First-principles data

A neutral selenium-on-sulfur antisite (Se_S) (site 9 of 9) in Hf5S9Se (No. 156) (45-atom cell) was studied in PBE+D3(BJ), where its mean radial displacement of the defect's first coordination shell (positive outward) equals 0.041 Å and its displacement d_max of the most displaced host atom equals 0.048 Å.

Within PBE+D3(BJ), a sheet of BiSbSTe2 (R3m) (1 layer) (remark: doubtful) is found to have an electron affinity (EA) of 4.83 eV.

Within DFT-PBE, a neutral interstitial hydrogen atom (H_i) in β-silicon nitride (28-atom cell) is found to have a largest local spin magnetic moment μ_spin of 0.081 μ_B.

Within r2SCAN+rVV10, a neutral interstitial nitrogen atom (N_i) in ε-hafnium dihydride (No. 139) (24-atom cell) is found to have an electronic density of states near the Fermi level (within about 0.4 eV) of 0.239 states/eV per atom.

Within DFT-PBEsol, Ga substituting for Al in Ti3Al (P63/mmc) (1 in 6) is found to have a ΔE_sub of -0.26 eV.

Within WC, the In2Ga3P5(100) surface (No. 44) (6.0 Å film) (remark: doubtful: it includes the strain energy of another functional's geometry) is found to have a surface energy of 0.85 J/m².

Within rVV10, a neutral tungsten-on-molybdenum antisite (W_Mo) (site 1 of 2) in WMo3S8 (No. 187) (48-atom cell) is found to have a mean radial displacement of the defect's first coordination shell (positive outward) of -0.001 Å and a displacement d_max of the most displaced host atom of 0.006 Å.

the PdPTe(010) surface (No. 8) (3.6 Å film) was studied in DFT-PBEsol, where its E_vac − E_F equals 4.66 eV.

the TiGeSi(001) surface (No. 15) (6.5 Å film) was studied in PET-OMat-S (machine-learned potential), where its surface energy equals 1.51 J/m².

Within DFT (LDA), the (001) surface of KI (Fm-3m) (10.5 Å film) is found to have a calculated minimum vertical band gap of 3.837 eV. In the lab, bulk KI (rocksalt, Fm-3m) shows a band gap of 6.2 eV.

Germanium at the silicon position (Ge_Si) (next to 4 Pt, 3 Ti and 2 Zr) in ZrTiPt2Si2 (No. 31) (1 in 8) was studied in DFT-r2SCAN, where its ΔE_sub equals 0.59 eV.

Arsenic at the sulfur position (As_S) (site 2 of 3) in Cd4S3Te (No. 156) (1 in 12) was studied in DFT-PBEsol, where its a equals 4.219 Å, its cell parameter along the c axis equals 14.03 Å, its mean dopant–neighbour distance over the 4 closest atoms equals 2.541 Å and its lattice volume change on a per-atom basis equals 0.259 %.